DFT results

At the PBEsol level, tetragonal Zr2HfSe6 in I4/mmm, No. 139 (remark: doubtful) shows a density of states within about 0.2 eV of the Fermi level of 0.379 states/eV per atom. According to LDA, orthorhombic Cu2NiCo in Cmmm, No. 65 has a density of states within about 0.2 eV of the Fermi level of 1.296 states/eV per atom, a mean Fermi velocity of 2.324 10⁵ m/s, a spin polarisation near the Fermi level of -66.91 % and a largest spin moment on one atom of 1.565 μB. At the PBE level, trigonal MoTiHfN3 in P3m1, No. 156 shows a density of states within about 0.2 eV of the Fermi level of 0.530 states/eV per atom. At the PBE+D2 level, AlPN2 in P-6m2 (on the lattice of AlBN2) shows a density of states within about 0.2 eV of the Fermi level of 0.312 states/eV per atom and a mean Fermi velocity of 6.993 10⁵ m/s. According to r2SCAN, orthorhombic NiCoPAs in Pmm2, No. 25 has a density of states within about 0.2 eV of the Fermi level of 0.564 states/eV per atom. At the LDA (VWN) level, zinc-blende Sn0.5Ge0.5 (remark: doubtful) shows a density of states within about 0.2 eV of the Fermi level of 0.054 states/eV per atom. According to r2SCAN+D4, CuCdGaO3 in P3m1 (at 4 GPa) (remark: doubtful: the average over energy may be far from the value at the Fermi level itself, and can even change the other way) has a density of states within about 0.2 eV of the Fermi level of 0.650 states/eV per atom. According to LDA (VWN), CoRu2Ni in Cm has a density of states within about 0.2 eV of the Fermi level of 1.386 states/eV per atom, a mean Fermi velocity of 2.990 10⁵ m/s, a spin polarisation near the Fermi level of -12.49 % and a largest spin moment on one atom of 0.627 μB. At the LDA level, tetragonal SnPbBa2O6 in P4/mmm, No. 123 (remark: doubtful) shows a density of states within about 0.2 eV of the Fermi level of 0.095 states/eV per atom. At the LDA level, TiCoSi in P-62m (+1.5% uniaxial strain along [0001]) shows a density of states within about 0.2 eV of the Fermi level of 0.694 states/eV per atom. At the LDA level, α-MnTe in P6_3/mmc, No. 194 (remark: not the ground state) shows a density of states within about 0.2 eV of the Fermi level of 0.891 states/eV per atom, a mean Fermi velocity of 3.224 10⁵ m/s, a spin polarisation near the Fermi level of -21.94 % and a largest spin moment on one atom of 3.551 μB. When it is measured, the ordered moment is 4.8 μB (hexagonal NiAs type, for Mn, neutron diffraction). At the PBE level, hexagonal NbC in P6_3/mmc, No. 194 (on the lattice of NbN) shows a density of states within about 0.2 eV of the Fermi level of 0.716 states/eV per atom and a mean Fermi velocity of 3.965 10⁵ m/s. At the PBEsol level, orthorhombic Cu2TaTi in Pmmm, No. 47 shows a density of states within about 0.2 eV of the Fermi level of 0.926 states/eV per atom, a mean Fermi velocity of 4.012 10⁵ m/s, a shear modulus (Hill average) of 53.05 GPa, a Young's modulus (Hill average) of 143.8 GPa, a Drude plasma energy (mean over directions) of 6.139 eV and a resistivity times mean free path, ρλ (mean over directions) of 6.611 10⁻¹⁶ Ω m². At the PBE level, orthorhombic In3BiPAs3 in Amm2, No. 38 shows a density of states within about 0.2 eV of the Fermi level of 0.223 states/eV per atom. According to vdW-DF-cx, orthorhombic WVTaN3 in Amm2, No. 38 (at 3 GPa) has a density of states within about 0.2 eV of the Fermi level of 0.406 states/eV per atom. According to RPBE, tetragonal RuHfSr2O6 in I4/m, No. 87 (+2% biaxial strain in the (100) plane) has a density of states within about 0.2 eV of the Fermi level of 0.299 states/eV per atom, a spin polarisation near the Fermi level of -99.52 %, a largest spin moment on one atom of 1.377 μB, an energy relative to the unstrained cell of 9.141 meV/atom and a mean in-plane stress, positive in tension of 5.266 GPa. According to PBEsol, cubic AuCo3 in Pm-3m, No. 221 (+4.5% uniaxial strain along [111], other dimensions held) has a density of states within about 0.2 eV of the Fermi level of 1.106 states/eV per atom, a mean Fermi velocity of 3.075 10⁵ m/s, a spin polarisation near the Fermi level of -75.20 %, a largest spin moment on one atom of 1.830 μB, an energy relative to the unstrained cell of 27.59 meV/atom and a uniaxial stress, positive in tension of 15.13 GPa. At the r2SCAN+rVV10 level, monoclinic ordered Hf0.5Zr0.5NbN2 in P2/m, No. 10 shows a density of states within about 0.2 eV of the Fermi level of 0.333 states/eV per atom. At the revPBE level, monoclinic ordered Zr0.6Ti0.4N in C2/m, No. 12 shows a density of states within about 0.2 eV of the Fermi level of 0.391 states/eV per atom. According to LDA, Fe2PtNi in Cmmm has a density of states within about 0.2 eV of the Fermi level of 0.667 states/eV per atom, a mean Fermi velocity of 4.063 10⁵ m/s, a spin polarisation near the Fermi level of -47.29 % and a largest spin moment on one atom of 2.705 μB. At the PBEsol level, rhombohedral GaCuO2 in R3m, No. 160 (-0.5% uniaxial strain along [1-100]) shows a density of states within about 0.2 eV of the Fermi level of 0.357 states/eV per atom, a mean Fermi velocity of 1.781 10⁵ m/s, an energy relative to the unstrained cell of 0.064 meV/atom and a uniaxial stress, positive in tension of -0.256 GPa. At the LDA level, Heusler SnCo2Ti (remark: doubtful: the smearing may have much effect on the result) shows a density of states within about 0.2 eV of the Fermi level of 0.905 states/eV per atom, a mean Fermi velocity of 1.904 10⁵ m/s, a spin polarisation near the Fermi level of -16.62 % and a largest spin moment on one atom of 0.777 μB. Measurements on it find an ordered moment of 1.03 μB (for Co, Moment per Co). At the PBE level, tetragonal Ni2Co2FeAl3 in I4mm, No. 107 (+1.6% uniaxial strain along [100]) shows a density of states within about 0.2 eV of the Fermi level of 0.503 states/eV per atom, a spin polarisation near the Fermi level of -13.11 % and a largest spin moment on one atom of 2.776 μB. According to PBE, tetragonal NbTiN2 in P4/mmm, No. 123 has a density of states within about 0.2 eV of the Fermi level of 0.475 states/eV per atom and a mean Fermi velocity of 7.697 10⁵ m/s. According to PBEsol, tetragonal Sn2NCl in P-4m2, No. 115 has a density of states within about 0.2 eV of the Fermi level of 0.293 states/eV per atom and a mean Fermi velocity of 4.187 10⁵ m/s. According to r2SCAN, orthorhombic AlFe2B2 in Cmmm, No. 65 has a density of states within about 0.2 eV of the Fermi level of 0.164 states/eV per atom, a spin polarisation near the Fermi level of 42.87 % and a largest spin moment on one atom of 1.584 μB. As measured, it has an ordered moment of 1.22 μB (for Fe, 5 K, SQUID saturation magnetization per Fe atom). According to WC, rhombohedral ordered Ta0.25Nb0.75N in R-3m, No. 166 has a density of states within about 0.2 eV of the Fermi level of 0.457 states/eV per atom. According to r2SCAN, tetragonal TaBiSr2O6 in P4/mmm, No. 123 has a density of states within about 0.2 eV of the Fermi level of 0.087 states/eV per atom. According to PBE, fluorite-type Sn2Pt has a density of states within about 0.2 eV of the Fermi level of 0.333 states/eV per atom and a mean Fermi velocity of 9.088 10⁵ m/s. According to r2SCAN+rVV10, hexagonal AlTi4GeC2 in P-6m2, No. 187 (+2.4% biaxial strain in the (0001) plane) has a density of states within about 0.2 eV of the Fermi level of 0.375 states/eV per atom. According to r2SCAN, rhombohedral Ca3SiGe5 in R3, No. 146 (-2.4% biaxial strain in the (0001) plane, other dimensions held) has a density of states within about 0.2 eV of the Fermi level of 0.080 states/eV per atom. According to WC, AuCu3-type Ga3Lu (+4.5% uniaxial strain along [111]) has a density of states within about 0.2 eV of the Fermi level of 0.388 states/eV per atom and a mean Fermi velocity of 7.564 10⁵ m/s.